DFT results

- GeTe, freestanding sheet: r2SCAN ionisation energy 4.28 eV
- magnesium manganese selenide (MgMn2Se4) [No. 227], FM spin arrangement: PBE (remark: doubtful: it includes the strain energy of another functional's geometry) formation enthalpy -0.49 eV/atom
- ordered Hf0.5Ti0.5O2 [No. 7]: r2SCAN volumetric mass density 7.470 g cm⁻³, mean nearest-neighbour (NN) spacing 1.916 angstrom, a-axis lattice constant 4.946 angstrom, unit cell dimension b 4.933 angstrom, c-axis lattice parameter 5.323 angstrom, conventional unit-cell parameter β 96.33 degrees [experiment: Hf0.5Ti0.5O2 (Pbcn): density 7.21 g/cm³]
- iron cobalt silicide (Fe3Co3Si2) [No. 160], (0001) plane strained biaxially by +1%: MS2 magnetic moment per atom 1.38 μ_B/atom [experiment: unstrained Fe1.5Co1.5Si (alloy, Fm-3m): saturation moment per atom 1.405 μB (1.8 K, SQUID magnetometry)]
- Ba2ZrSnO6 [P4/mmm]: LDA (remark: doubtful) hole conductivity effective mass (directional harmonic mean) 1.185 m_e
- vanadium tungsten oxide (VWO5) [No. 107]: PET-OMat-S (machine-learned potential) mean atomic volume 17.5 Å3/atom
- CoNiCuAl intermetallic [No. 119]: PBE magnetic moment per atom 0.24 μ_B/atom
- cubic BaZrO3 [No. 221], (001) plane strained biaxially by -1.5%: rigid-ion Morse (force field) mean atomic volume 14.4 Å3/atom [experiment: unstrained BaZrO3 (Pm-3m): volume 14.73 Å³/atom (diffraction)]
- Si [C2/m]: PBEsol minimum optical phonon frequency ω_min at the Γ point (imaginary modes negative) 66.63 cm-1
- Li2CaSiO4 [No. 152], +2.4% uniaxial deformation along [0001]: HSE06@PBE calculated electronic band gap 6.58 eV
- AlSe, sheet, +1.5% uniaxial strain along a shortest lattice vector: GLLB-SC hole conductivity effective mass (directional harmonic mean) 0.790 m_e
- SrCoPO2 [No. 123]: LDA (remark: doubtful: it includes the strain energy of another functional's geometry) formation enthalpy -1.14 eV/atom
- ErGa2 intermetallic [No. 191], (10-10) plane strained biaxially by +1%: SCAN magnetic moment per atom 0.97 μ_B/atom
- lead hafnium zirconium oxide (Pb3HfZr2O9) [No. 65]: SevenNet-l3i5 (machine-learned potential) formation enthalpy -2.44 eV/atom
- nickel indium antimonide (Ni2InSb) [No. 31], -1.5% uniaxial deformation along [001]: PBEsol a-axis lattice constant 3.859 angstrom, unit cell dimension b 6.136 angstrom, c-axis lattice parameter 5.396 angstrom, volumetric mass density 9.201 g cm⁻³, mean nearest-neighbour (NN) spacing 2.564 angstrom, shortest Sb–X distance (X in the first shell) 2.524 angstrom
- thorium vanadium boride (ThVB4) [No. 65]: r2SCAN+rVV10 (remark: doubtful: it includes the strain energy of another functional's geometry) formation enthalpy -0.72 eV/atom
- Au3In2Ag intermetallic [No. 12], at 6 GPa: r2SCAN (remark: doubtful: two programs disagree under PBEsol) a-axis lattice constant 8.913 angstrom, unit cell dimension b 5.141 angstrom, c-axis lattice parameter 5.648 angstrom, volumetric mass density 13.97 g cm⁻³, mean nearest-neighbour (NN) spacing 2.785 angstrom, shortest Au–X distance (X in the first shell) 2.766 angstrom
- Ni3SO6 [No. 146]: PET-OMat-S (machine-learned potential) (remark: without LO-TO splitting) top zone-centre optical mode 704 cm-1
- PbSnP2 [R3m], +3% biaxial strain in the (0001) plane: PET-MAD-S 1.6+D3(BJ) (machine-learned potential) mean atomic volume 32.4 Å3/atom
- ordered SnS0.5Se0.5 [No. 166], at 0.5 GPa: PBEsol mean atomic volume 24.7 Å3/atom
- In3GaN3As [No. 156], (11-20) plane strained biaxially by -1%: PBEsol a-axis lattice constant 3.552 angstrom, c-axis lattice parameter 12.18 angstrom, volumetric mass density 6.560 g cm⁻³, mean nearest-neighbour (NN) spacing 2.171 angstrom, shortest N–X distance (X in the first shell) 2.087 angstrom, longest N–X distance (X = first-shell neighbor) 2.191 angstrom
- barium zinc rhenium oxide (Ba2ZnReO6) [No. 225]: PBEsol largest on-site spin moment 0.707 μ_B
- zinc-blende BP [F-43m]: PBE electron effective mass m* 0.31 m_e [experiment: electron mass 0.67 m_e (zincblende, 300 K)]
- chromium platinum cobalt oxide (CrPt2CoO4) [No. 12], (001) plane strained biaxially by +0.75%: PBEsol (remark: doubtful) electronic DOS in a window of about ±0.2 eV centered on the Fermi energy 0.203 states/eV per atom, spin polarization P close to the Fermi level -3.43 %, strain-induced change in total energy 1.547 meV atom⁻¹
- titanium vanadium oxide (Ti3VO6) [No. 6]: PBEsol mean atomic volume 10.4 Å3/atom
- manganese tin tantalum oxide (MnSnTa2O8) [No. 12], (100) plane strained biaxially by +0.8%: PBEsol mean atomic volume 14.5 Å3/atom
- titanium bismuth scandium oxide (TiBiSc2O6) [No. 155]: MACE-MPA-0 (machine-learned potential) mean atomic volume 12.8 Å3/atom
- Hf2NiCu intermetallic [No. 38], (010) plane strained biaxially by +1.6%: PBEsol (remark: doubtful) εzz (z normal to the (010) plane) -2.094 %
- barium hafnium tin oxide (Ba3HfSn2O9) [No. 123], (001) plane strained biaxially by -3%: PET-OMat-S (machine-learned potential) mean atomic volume 14.1 Å3/atom
- Fe2ScIn3S8 [R-3m], +1.5% biaxial strain in the (0001) plane, other dimensions held: PBE electronic DOS in a window of about ±0.4 eV centered on the Fermi energy 0.392 states/eV per atom, spin polarization P close to the Fermi level -98.34 %, largest on-site spin moment 3.303 μ_B, strain-induced change in total energy 4.763 meV atom⁻¹, average in-plane stress (σxx + σyy)/2 (tensile > 0) 2.375 GPa
- Fe3Ni2 [I4/mmm]: LDA (VWN) electronic DOS in a window of about ±0.2 eV centered on the Fermi energy 1.565 states/eV per atom, spin polarization P close to the Fermi level -67.53 %, largest on-site spin moment 2.643 μ_B [experiment: Fe0.6Ni0.4 (alloy, Fm-3m): ordered moment 2.44 μB (polycrystal, for Fe, 298 K, disordered, neutron scattering)]
- SrTiO3 [P63/mmc], +3.6% biaxial strain in the (0001) plane: r2SCAN+D3(BJ) hole conductivity effective mass (directional harmonic mean) 1.553 m_e, strain-induced change in total energy 30.83 meV atom⁻¹, average in-plane stress (σxx + σyy)/2 (tensile > 0) 10.71 GPa